DFT results

## intermetallic MgPd₃Ni₂ (space group P3̄m1)
r2SCAN meta-GGA results
mean atomic volume: 13.8 Å³/atom

## sodium bismuth hafnium oxide (NaBiHf₂O₆) (space group Imm2), uniaxial [001] strain of +2%, laterally clamped
vdW-DF3-opt1 results
strain energy: 3.601 meV per atom
uniaxial stress (+ tensile, − compressive): 4.620 GPa

## intermetallic TaRuAu (space group I4mm)
N12 results
mean atomic volume: 16.2 Å³/atom

## CN (space group Pnnm), +0.5% uniaxial strain along [010]
r2SCAN meta-GGA results
strain energy: 0.231 meV per atom
uniaxial stress (+ tensile, − compressive): 2.396 GPa

## InGaAlPAs₂ (space group Cm)
HSEsol results
theoretical VBM–CBM gap: 1.71 eV

## Ti4MoWC4 (space group Pm), -1.5% biaxial strain in the (001) plane
mBEEF results
density of states within about 0.2 eV of the Fermi energy: 0.248 states/eV per atom

## calcium aluminum telluride (CaAl₂Te₄) (space group I422)
SCAN results
electron effective mass m*: 0.30 mₑ

## ordered PbS₀.₈Te₀.₂ (space group R3̄m), under biaxial strain of +2% in the (112̄0) plane
HSE06 hybrid DFT results
unit cell dimension a: 4.344 Å
lattice parameter c: 53.67 Å
ρ: 7.467 g/cm³
mean nearest-neighbour distance: 3.017 Å
shortest Te–neighbor distance in the first coordination shell: 3.230 Å
largest Te–ligand distance in the first coordination shell: 3.236 Å

## Pb4SSe3 (space group P4/mmm)
r2SCAN meta-GGA results
ΔEf: -0.67 eV atom⁻¹

## intermetallic Sc₃Co₂Ga (space group P4/mmm), uniaxial strain ∥ [001]: -3.6%
HSE06 hybrid DFT results
remark: without LO-TO splitting
highest Γ-point phonon frequency: 283 cm-1

## zirconium tin sulfide (ZrSnS₄) (space group I4̄)
DFT (PBEsol) results
theoretical lowest direct bandgap: 1.511 eV

## BSiPN₄ (space group R3), under biaxial strain of +1.5% in the (101̄0) plane
sX-LDA results
theoretical lowest direct bandgap: 5.615 eV

## delta′-NbN (space group P63/mmc), at 2.5 GPa
PET-OMAD-S (machine-learned potential) results
B0: 305 GPa
experimental value: NbN (hexagonal epsilon-NbN, P63/mmc) at ambient pressure: bulk modulus = 373.3 GPa (ceramic, 300 K, ultrasonic interferometry)

## Si3C (space group Imm2), -4.5% biaxial strain in the (001) plane
DFT-LDA results
mean atomic volume: 13.6 Å³/atom

## cesium rubidium potassium hydride (CsRb₂KH₄) (space group P4/mmm), under biaxial strain of -1.5% in the (001) plane
DD-RSH-CAM results
theoretical VBM–CBM gap: 4.88 eV

## barium samarium oxide (BaSm₂O₃) (space group P3̄m1), fixed BaLa₂O₃ cell
LDA+U results
density of states within about 0.2 eV of the Fermi energy: 0.923 states/eV per atom
electron spin polarization in an energy window around EF: 83.84 %
maximum local spin moment: 5.599 Bohr magnetons